DFT results

1. CoNi3Se2S2 [Cmm2], 1 + 1 superlattice: rVV10 DOS near E$_{F}$ (about ±0.4 eV) 0.882 states/eV per atom, DOS spin polarization near E$_{F}$ 10.17 %, maximum atom-resolved spin moment 1.085 Bohr magnetons, magnetocrystalline anisotropy energy E$_{MCA}$ (positive favors an easy axis) 0.003 meV atom⁻¹, magnetocrystalline anisotropy constant K (K > 0 for an easy axis) 0.026 MJ/m³, orbital moment of the most magnetic element 0.046 Bohr magnetons
2. TiRhCu4 [F-43m]: PET-OMat-S (machine-learned potential) Voigt–Reuss–Hill shear modulus 54.98 GPa, aggregate Young's modulus Y (VRH) 147.8 GPa, elastic stiffness c11 254.2 GPa, elastic stiffness c12 109.7 GPa, elastic stiffness c44 45.76 GPa, Poisson's ratio from the Hill-averaged bulk and shear moduli 0.344
3. Fe-Co-Ni compound FeCoNi$_{2}$ [Pmm2]: LDA (VWN) net magnetic moment μ 1.3 μB per atom
4. Hf-Zr-Pt-Pd compound Hf$_{3}$Zr$_{3}$PtPd [R3], 1 + 1 superlattice: PBEsol+DMFT maximum PM-phase persistent d-shell moment 0.020 Bohr magnetons, maximum equal-time d-shell moment 0.847 Bohr magnetons, quasiparticle mass enhancement 1.002
5. La2FeRuGe2 [P-4m2], 1 + 1 superlattice: DFT (PBEsol) heat of formation -0.6 eV/atom
6. Y2ZnAl [P4/mmm]: PET-OMAD-S (machine-learned potential) bulk modulus K 60 GPa
7. Ta-Nb-Mo compound TaNb$_{2}$Mo$_{3}$ [Cmmm]: r2SCAN meta-GGA density 10.86 g/cm^3, ⟨d$_{NN}$⟩ 2.785 Å, a-axis lattice constant 4.553 Å, b-axis length 13.66 Å, c-axis lattice parameter 3.220 Å, average distance d$_{avg}$ from Ta to the 8 nearest atoms 2.790 Å
8. CsPbP (cesium lead phosphide) [R3m]: HSE06 hybrid DFT density 5.729 g/cm^3, ⟨d$_{NN}$⟩ 2.976 Å, a-axis lattice constant 4.242 Å, c-axis lattice parameter 20.70 Å, average distance d$_{avg}$ from P to the 3 nearest atoms 2.760 Å
9. Y2NiRh [Pmma], 1 + 1 superlattice: r²SCAN+rVV10 heat of formation -0.5 eV/atom
10. Cs$_{2}$Al$_{2}$BiAsH$_{2}$ [P3m1], 2 + 2 superlattice: TPSS heat of formation -0.3 eV/atom
11. CdBr$_{2}$ (cadmium bromide), two-dimensional structure, two layers, turned 180°, Br over Br: rev-vdW-DF2 IP 7.3 eV
12. CrMoP$_{2}$ (chromium molybdenum phosphide) [P$\bar{3}$m1], 3 + 3 superlattice: DFT (PBEsol) heat of formation -0.6 eV/atom
13. LaFeC$_{2}$ (lanthanum iron carbide) [Cc]: SevenNet-0 (machine-learned potential) mean atomic volume 14 A^3/atom
14. Na2SrSe2 [P-3m1]: HSE06 hybrid DFT hole conductivity effective mass (directional harmonic mean) 1.321 m₀
15. Sn$_{2}$Ge$_{2}$SPoTe$_{2}$ [Fmm2], 1 + 1 superlattice: LAK (remark: doubtful: it includes the strain energy of another functional's geometry) heat of formation 0.0 eV/atom
16. Ba$_{2}$CuAgSb$_{2}$ (barium copper silver antimonide) [P$\bar{3}$m1], 2 + 2 superlattice: HSE06 hybrid DFT electron band mass 0.29 m₀
17. Cu$_{2}$CdGeS$_{4}$ [I$\bar{4}$2m]: PET-OMAD-S (machine-learned potential) heat of formation -0.4 eV/atom
18. ordered MnCo$_{2}$Si$_{0.5}$Ge$_{0.5}$ [P4/mmm], 1 + 1 superlattice: DFT (PBEsol) mean atomic volume 11 A^3/atom
19. Sc3CuPt [P2/m], 1 + 1 superlattice: r2SCAN meta-GGA mean atomic volume 20 A^3/atom
20. MoNi [Pmma]: DFT-LDA (remark: doubtful: it includes the strain energy of another functional's geometry) heat of formation -0.1 eV/atom
21. ordered Mo$_{0.5}$W$_{0.5}$Co$_{4}$Pt [Pmn2$_{1}$], 2 + 2 superlattice: EAM (force field) Voigt–Reuss–Hill shear modulus 76.56 GPa, aggregate Young's modulus Y (VRH) 205.7 GPa, Poisson's ratio from the Hill-averaged bulk and shear moduli 0.343, longitudinal sound speed in the polycrystalline material 5.052 km s⁻¹, v$_{t}$ (polycrystal) 2.469 km s⁻¹, Debye temperature (elastic) 355.1 K
22. CsTmO$_{2}$ (cesium thulium oxide) [R$\bar{3}$m]: DFT (PBEsol) a-axis lattice constant 3.481 Å, c-axis lattice parameter 20.16 Å, density 7.861 g/cm^3, ⟨d$_{NN}$⟩ 2.474 Å, average distance d$_{avg}$ from Tm to the 6 nearest atoms 2.290 Å
23. ordered Hg$_{0.5}$Zn$_{0.5}$S [Cm]: Stillinger-Weber (force field) Voigt–Reuss–Hill shear modulus 23.65 GPa, aggregate Young's modulus Y (VRH) 64.27 GPa, Poisson's ratio from the Hill-averaged bulk and shear moduli 0.359, longitudinal sound speed in the polycrystalline material 4.181 km s⁻¹, v$_{t}$ (polycrystal) 1.963 km s⁻¹, Debye temperature (elastic) 233.6 K
24. wurtzite GaP [P6$_{3}$mc]: r2SCAN meta-GGA theoretical bandgap 1.7 eV [observed: GaP (P63mc): band gap = 2.19 eV (nanostructure, film, 10 K, photoluminescence excitation)]
25. Y2Ag2SiGe [P-6m2], 1 + 1 superlattice: DFT (PBEsol) DOS near E$_{F}$ (about ±0.4 eV) 0.394 states/eV per atom, highest phonon frequency at q = 0 for the cell used in the calculation 294.5 cm-1
26. ordered MnCoPtAl$_{0.5}$Ga$_{0.5}$ [P$\bar{4}$m2], 1 + 1 superlattice: PET-OMat-S (machine-learned potential) bulk modulus K 171 GPa
27. ordered Sn$_{0.5}$Ge$_{0.5}$S$_{2}$ [P222$_{1}$], 2 + 2 superlattice: r2SCAN meta-GGA density 3.357 g/cm^3, ⟨d$_{NN}$⟩ 2.285 Å, a-axis lattice constant 5.769 Å, b-axis length 9.568 Å, c-axis lattice parameter 5.728 Å, average distance d$_{avg}$ from Ge to the 4 nearest atoms 2.229 Å
28. CdY3Al2 [P4/mmm]: HISS DOS near E$_{F}$ (about ±0.4 eV) 0.369 states/eV per atom
29. SnAu [P6/mmm], 4 + 4 superlattice: r2SCAN meta-GGA mean atomic volume 23 A^3/atom [observed: SnAu (P63/mmc): volume = 22.35 Å³/atom (diffraction)]
30. HfCoB$_{3}$ (hafnium cobalt boride) [Cmcm]: HISS DOS near E$_{F}$ (about ±0.4 eV) 0.122 states/eV per atom
31. Zr2Fe3W [R-3m]: r²SCAN+rVV10 net magnetic moment μ 0.9 μB per atom
32. Ru3Co2Cu [P3m1]: MACE-MPA-0 (machine-learned potential) mean atomic volume 13 A^3/atom